cesium hexafluorosilicate (Fm-3m, no. 225) by r2SCAN+rVV10 -> modulus of elasticity in shear 8 GPa, E 21 GPa
PdIrO₄ (P2/m, no. 10) by r2SCAN -> modulus of elasticity in shear 94 GPa, E 244 GPa
brownmillerite-type dicalcium aluminate by r2SCAN+rVV10 -> modulus of elasticity in shear 86 GPa, E 219 GPa
Hg4SiSe6 (Cc) by r2SCAN+rVV10 -> modulus of elasticity in shear 17 GPa, E 45 GPa
Cu₂HgSnTeS₃ (Cm, no. 8) by r2SCAN -> modulus of elasticity in shear 23 GPa, E 61 GPa
Mg₄VO₅ (R-3m, no. 166) by r2SCAN+rVV10 -> modulus of elasticity in shear 132 GPa, E 316 GPa
Na₂VO₃ (C2/m, no. 12) by r2SCAN+rVV10 -> modulus of elasticity in shear 71 GPa, E 174 GPa
BaMn(AsO₄)₂ (C2/m, no. 12) by r2SCAN+U -> modulus of elasticity in shear 45 GPa, E 109 GPa
Sc₂SnTe₄ (C2/m, no. 12) by r2SCAN -> modulus of elasticity in shear 21 GPa, E 52 GPa
La₃Pd₂Al₉ (Immm, no. 71) by r2SCAN -> modulus of elasticity in shear 52 GPa, E 128 GPa
LaNi₄As₂ (P4₂/mnm, no. 136) by r2SCAN -> modulus of elasticity in shear 61 GPa, E 161 GPa
MoN (P63/mmc) by r2SCAN -> modulus of elasticity in shear 225 GPa, E 562 GPa [measured: MoN (P63mc): shear modulus = 190 GPa (ultrasonic sound velocities)]
PdZrF₆ (R-3, no. 148) by r2SCAN -> modulus of elasticity in shear 16 GPa, E 33 GPa
HoInTe₂ (R-3m, no. 166) by r2SCAN+rVV10 -> modulus of elasticity in shear 23 GPa, E 56 GPa
NiNb2O6 (C2/c) by r2SCAN+U+rVV10 -> modulus of elasticity in shear 26 GPa, E 66 GPa
Dy₃SnSe₂ (P-3m1, no. 164) by r2SCAN+rVV10 -> modulus of elasticity in shear 40 GPa, E 102 GPa
La₃Ni₃Zn (Cmcm, no. 63) by r2SCAN+rVV10 -> modulus of elasticity in shear 9 GPa, E 25 GPa
Sr(SCN)2 (C2/c) by r2SCAN -> modulus of elasticity in shear 15 GPa, E 39 GPa
ordered Mg₀.₅Hg₀.₅Se (Pmn2₁, no. 31) by r2SCAN -> modulus of elasticity in shear 15 GPa, E 42 GPa
Ba₄CoO₆ (R-3c, no. 167) by r2SCAN+rVV10 -> modulus of elasticity in shear 44 GPa, E 113 GPa
spinel MgRh₂O₄ by r2SCAN -> modulus of elasticity in shear 58 GPa, E 157 GPa
Ag3AsS4 (Pmn21) by r2SCAN -> modulus of elasticity in shear 12 GPa, E 34 GPa
LiHfNi₄ (F-43m, no. 216) by r2SCAN+rVV10 -> modulus of elasticity in shear 82 GPa, E 213 GPa
YIrGa (Pnma, no. 62) by r2SCAN -> modulus of elasticity in shear 35 GPa, E 96 GPa
Ruddlesden-Popper strontium orthotitanate (I4/mmm, no. 139) by r2SCAN+rVV10 -> modulus of elasticity in shear 84 GPa, E 212 GPa
Al7C3N3 (P63mc) by r2SCAN -> modulus of elasticity in shear 114 GPa, E 282 GPa
MoZn₇Ge₈As₁₂P₄ (P1, no. 1) by r2SCAN -> modulus of elasticity in shear 44 GPa, E 110 GPa
Nb₂Te (C2/m, no. 12) by r2SCAN+rVV10 -> modulus of elasticity in shear 49 GPa, E 129 GPa
Zr₆Ni₁₆Si₇ (Fm-3m, no. 225) by r2SCAN -> modulus of elasticity in shear 109 GPa, E 278 GPa
titanium diarsenide (Pnnm, no. 58) by PBEsol -> modulus of elasticity in shear 79 GPa, E 195 GPa
CaCu₄P₂ (P4₂/mnm, no. 136) by r2SCAN+rVV10 -> modulus of elasticity in shear 64 GPa, E 162 GPa
Lu7Ni2Te2 (Imm2) by r2SCAN -> modulus of elasticity in shear 37 GPa, E 93 GPa